First-principles data

Calculations on Al8Mn4Ta (No. 139) with r²SCAN yield a calculated band gap of 0.00 eV.
Calculations on HfNbO6Pb2 (No. 25) with GGA-PBEsol yield an electronic density of states near the Fermi level (within about 0.2 eV) of 0.346 states/eV per atom.
With PET-OMAD-S (machine-learned potential), we obtain for GeBi2Te4 (I-4m2) a formation energy from the elements of -0.05 eV atom⁻¹. Experimentally, GeBi2Te4 (alloy, R-3m) has a formation enthalpy of -114 kJ/mol, or -0.1688 eV/atom (quantitative DTA).
With GGA-PBEsol, we obtain for C4CaZr (No. 2) (+1.2% (001) biaxial strain) a density of states at the Fermi level of 0.252 states/eV per atom, an elastic strain energy of 1.433 meV/atom and an average in-plane stress (σ_xx + σ_yy)/2 (tensile > 0) of 1.515 GPa.
Calculations on Cs2I6MnNi (No. 164) ([1-100] axis strained uniaxially by -2.4%) with PET-OMat-S (machine-learned potential) yield a volume per atom of 40.6 Å³ per atom.
Calculations on Pt3Ni5Si4 (P3m1) with GGA-PBEsol yield an electronic density of states near the Fermi level (within about 0.4 eV) of 0.420 states/eV per atom.
With PET-OMat-S (machine-learned potential), we obtain for ordered Nb0.5Ta0.5N (No. 164) a frequency of the lowest Γ-point optical mode (negative values denote imaginary frequencies) of 140.4 cm^-1.
With HSE06, we obtain for a 2D sheet of ordered VCl1.5Br1.5 a magnetization M of 0.50 μB per atom.
Calculations on AlGaInP3 (No. 156) (P3m1 (form 2) before relaxation) with GGA-PBE yield a formation energy from the elements of -0.40 eV atom⁻¹.
Calculations on a 2D sheet of molybdenum disulfide (uniaxial Δa/a_0 = +2% at fixed transverse dimensions, with a the shortest lattice vector) with PET-OMAD-S (machine-learned potential) yield a frequency of the lowest Γ-point optical mode (negative values denote imaginary frequencies) of 257.4 cm^-1.
With GGA-PBEsol, we obtain for BiHf2LiO6 (No. 146) a formation energy from the elements of -2.73 eV atom⁻¹.
With GGA-PBE, we obtain for ordered AlAs0.5Sb0.5 (No. 156) a calculated minimum direct energy gap of 0.236 eV.